First-principles data

r2SCAN predicts that O2SrZn (Cmcm) has a volume of 13.8 Å³/atom. Measurements on O2SrZn (Pnma) find a volume of 13.90 Å³/atom (diffraction).
PET-OMat-S (machine-learned potential) predicts that Ag2Pd3 (P4/mmm) (-1% (001) biaxial strain) has a volume of 16.1 Å³/atom.
LDA gives zinc-blende PbTe (F-43m) a volume of 45.6 Å³/atom. As measured, PbTe (Fm-3m) has a volume of 29.18 Å³/atom (diffraction).
LDA predicts that CdHg3S3Te (R3m) has a volume of 27.0 Å³/atom.
HSE06+D3 predicts that C6H10O6 (C2) has a volume of 8.7 Å³/atom. In experiments on it, the volume is 9.23 Å³/atom (296 K, diffraction).
LAK predicts that ordered Cd0.6Zn0.4S (I-4m2) has a volume of 24.0 Å³/atom.
SOGGA predicts that D022 InPd3 has a volume of 15.5 Å³/atom.
r2SCAN gives Al5Ni2Ti (P2/m) a volume of 14.0 Å³/atom.